Simulation summary

At the PBEsol level, TaAu3SeTe3 [R3m] shows a cell volume per atom of 29.1 Å^3/atom.
According to HSE06+D3(BJ), SnTiNb2S8 [P-1] has a cell volume per atom of 19.3 Å^3/atom.
At the rMS-RPBEl level, AlPrO3 [R-3c] (remark: doubtful: the cell isn't fully relaxed) shows a cell volume per atom of 10.8 Å^3/atom. In experiments on it, the volume is 10.78 Å³/atom (diffraction).
At the MACE-MPA-0 (machine-learned potential) level, InPOS3 [P1] shows a cell volume per atom of 24.2 Å^3/atom.
According to HSE06+D3(BJ), PtZrS3Te [P3m1] (-1% biaxial strain in the (0001) plane) has a cell volume per atom of 21.1 Å^3/atom.
At the r²SCAN level, BaPO3 [C2/m] shows a cell volume per atom of 13.6 Å^3/atom.
At the r²SCAN level, CuSrSi [P-6m2] shows a cell volume per atom of 22.6 Å^3/atom.
At the r²SCAN level, IrLiSe2 [R-3m] (-3% biaxial strain in the (11-20) plane) shows a cell volume per atom of 17.9 Å^3/atom.
At the PBEsol level, ordered Ga0.2Al0.8P [R3m] shows a cell volume per atom of 20.4 Å^3/atom.
According to MACE-MPA-0 (machine-learned potential), PbGeTe4 [I422] (-0.5% biaxial strain in the (001) plane) has a cell volume per atom of 31.1 Å^3/atom.
According to LDA, perovskite AlTi3C has a cell volume per atom of 13.8 Å^3/atom.
According to SevenNet-l3i5 (machine-learned potential), full-Heusler NbFe2Al [Fm-3m] (+2% biaxial strain in the (110) plane) has a cell volume per atom of 13.2 Å^3/atom.
At the rVV10 level, SiTe2 [Ibam] shows a cell volume per atom of 34.6 Å^3/atom.
At the LDA level, TiHf2N [Immm] shows a cell volume per atom of 15.5 Å^3/atom.
According to HSE06, MgRbSbCl6 [P312] has a cell volume per atom of 32.1 Å^3/atom.
According to HSE06, NaCl-type ScS (+1.2% uniaxial strain along [110]) has a cell volume per atom of 17.5 Å^3/atom. In experiments on unstrained ScS (Fm-3m), the volume is 17.23 Å³/atom (diffraction).
According to optPBE-vdW, InCdTi10 [C2/m] (-1% uniaxial strain along [100]) has a cell volume per atom of 17.9 Å^3/atom.
According to PBEsol, Au3V3Nb [P6mm] (remark: not the ground state; doubtful) has a cell volume per atom of 16.0 Å^3/atom.
At the TPSS level, In2O3 [P63/mmc] shows a cell volume per atom of 13.8 Å^3/atom. Experiment gives In2O3 (R-3c) a volume of 12.61 Å³/atom (diffraction).
At the HSE06+D3(BJ) level, Ta3Te2 [I4/mmm] shows a cell volume per atom of 20.5 Å^3/atom.
At the PET-OMAD-S (machine-learned potential) level, InKSe2 [P-3m1] shows a cell volume per atom of 26.8 Å^3/atom. Experiment gives InKSe2 (C2/c) a volume of 31.17 Å³/atom (diffraction).
At the PET-OMat-S (machine-learned potential) level, Pb5MgSSe5 [P2/m] shows a cell volume per atom of 28.0 Å^3/atom.
According to PET-OMAD-S (machine-learned potential), HgO [I4/m] (remark: doubtful: it relaxed to a cell whose proportions differ from the given one's by over 8%) has a cell volume per atom of 19.8 Å^3/atom. In experiments on HgO (Imm2), the volume is 16.13 Å³/atom (diffraction).
At the r²SCAN level, NbO [P-6m2] shows a cell volume per atom of 11.2 Å^3/atom. When NbO (Pm-3m) is measured, the volume is 12.44 Å³/atom (diffraction).